Computed values

r2SCAN run on TlSbF6 (R-3) finished: self-trapping energy for holes = 1.25 eV, hole polaron level above the VBM = 2.98 eV, hole polaron hopping barrier = 0.41 eV
r2SCAN+rVV10 run on Tl3SbO3 (P21/c) finished: formation energy = -1.0 eV/atom
r2SCAN run on W10ZnC10 (P3m1) finished: formation energy = 0.0 eV/atom
r2SCAN run on Zn3Au5MnMg (R3m) finished: density = 12.99 g cm⁻³, ΔE vs. competing phases = 10 meV/atom, cohesive energy (E_coh) = 2.97 eV/atom, DOS at EF = 0.28 per eV per atom
r2SCAN+rVV10 run on AlCuI4 (I-4) finished: formation energy = -0.6 eV/atom
r2SCAN run on InNa5O4 (Pmmn), neutral vacant In site finished: total magnetic moment change ΔM upon vacancy formation = 1 Bohr magnetons
r2SCAN run on (110) Ga2CuRh surface (Cmme) finished: surface energy γ = 1.3 J/m2
HSE06 run on Cs3Cu2I5 (Pnma) finished: calculated direct band gap = 3.85 eV [expt.: band gap 3.8 eV (single crystal)]
PBE run on (110) PbPd2Li surface (Fm-3m) finished: work function Φ = 4.0 eV
r2SCAN+rVV10 run on half-Heusler LuPtBi (F-43m) finished: net magnetization = 0.0 μB per atom
VASP (PBEsol) run on Ga-doped Ge with a doping level of 10^20.55 cm⁻³ and a growth temperature of 900 °C (remark: in holes, at the solubility limit) finished: log10 of the doping limit in cm⁻³ = 20.96
the study of a defect (r2SCAN, against HSE06's band edges) run on LaGeSbO6 (P312), interstitial H finished: defect formation energy of the +1 hydrogen interstitial at the valence band edge with respect to gaseous H2 = -2.45 eV
RPBE run on (11-21) GaMgLa surface (P-62m) finished: ΔE_N (RPBE) = -1.34 eV
r2SCAN run on (0001) Cu11Sc4Ba2 surface (P-3m1) finished: work function Φ = 2.2 eV
r2SCAN run on Pt7Ni2V (Pm) (remark: the magnetic order is undecided) finished: net magnetization = 0.0 μB per atom
r2SCAN run on brucite MgO2H2 finished: net magnetization = 0.0 μB per atom
r2SCAN+rVV10 run on (001) CaBaAs surface (I4/mmm) finished: surface energy γ = 0.4 J/m2
r2SCANh run on BeSiAs2 (Pmc21) finished: calculated direct band gap = 1.66 eV, density = 4.12 g cm⁻³
VASP (RPBE) run on Os on Ru(0001) at 50 °C and 5 Pa with −2% applied strain (remark: counted from water less hydrogen) finished: ΔE_O = 0.14 eV
r2SCAN+rVV10 run on ceria (CeO2) (Fm-3m) finished: average volume per atom = 13 Å3/atom [expt.: volume 13.20 Å³/atom (diffraction)]
Our DFT code (PBEsol) run on CdTe: CdTe with 1 As and 3 Se added, and 3 Te removed, in charge state +1, structure 054291 finished: energy relative to the initial configuration = 0.43 eV
VASP (PBEsol with hybrid band edges) run on CuGaO2 (dopant: Ca, doping density: 10^18.5/cm³, growth: 900 °C at anion share 1 and Cu share 1) finished: common logarithm of the compensating charge per cubic centimetre = 19.77
PBEsol run on NbCd3 (Pm-3m) finished: density = 9.43 g cm⁻³, DOS at EF = 0.40 per eV per atom
RPBE run on (110) NbTi4Te4 surface (I4/m) finished: ΔE_H (RPBE) = -0.02 eV
r2SCAN+rVV10 run on Th2N3H (P3m1) finished: average volume per atom = 14 Å3/atom
r2SCAN+rVV10 run on ZnBa2 (I4/mmm) finished: density = 4.44 g cm⁻³, cohesive energy (E_coh) = 2.19 eV/atom, DOS at EF = 1.07 per eV per atom
r2SCAN+rVV10, averaged at 300 K run on InLiSiO4 olivine finished: ⟨mh*⟩ = 3.62 mₑ
r2SCAN run on SrNi3Zn2 (Cmmm) finished: net magnetization = 0.0 μB per atom
r2SCAN+rVV10 run on Cu2ThSi2 (I4/mmm) finished: calculated energy gap = 0.0 eV
r2SCAN run on KLiZnO2 (C2/m) finished: formation energy = -1.7 eV/atom
VASP (PBE) run on 20 µm 4H-BP drift layer doped at 4×10¹⁵ cm⁻³ finished: breakdown voltage = 755 V, critical electric field = 1.06 MV/cm, E(αn = 10⁴ cm⁻¹) = 1.26 MV/cm
r2SCAN run on In2CaS4 (Fd-3m) finished: formation energy = -1.2 eV/atom